Compound  Space group  Method  Formation energy [eV/atom]  lab value
Fe₂LaH₆  P6/mmm  r2SCAN  -0.3  -
CuEr₂KSe₄  Cmcm  r2SCAN  -1.8  -
Mg₂ThSi₂  P4/mmm  r2SCAN  -0.5  -
alpha-As₂Se₃  -  r²SCAN+rVV10  -0.1  formation enthalpy = -102.5 kJ/mol (monoclinic, 298.15 K)
CrYTeO₆  P3̄1c  r2SCAN  -2.4  -
CaGeB₂O₆  R3̄  r2SCAN  -2.6  -
Ca7CuPt2O12  C2  r²SCAN+rVV10  -2.4  -
W₂SrO₆  C2/m  r2SCAN  -2.6  -
Ca(H₂PO₄)₂·H₂O  P1̄  HSE06+D3  -1.9  formation enthalpy = -3418 kJ/mol for Ca(H2PO4)2(H2O) (298 K)
SnRb₂Cl₆  Fm3̄m  r²SCAN+rVV10  -1.8  formation enthalpy = -1529 kJ/mol (powder, 298 K, solution calorimetry)
Cu3Ti3S8  R-3m  r2SCAN  -1.1  -
Cu2HgSiTe2S2  C2  r2SCAN  -0.3  -
AlMg₂SbN₄  Pmn2₁  r2SCAN  -0.8  -
rock-salt NaBr  Fm-3m  r2SCAN  -1.8  formation enthalpy = -361 kJ/mol (cubic, 298 K)
ScCaAs  I4/mmm  r2SCAN  -1.1  -
Cu6CrO8  Fm-3m  r²SCAN+U  -0.9  -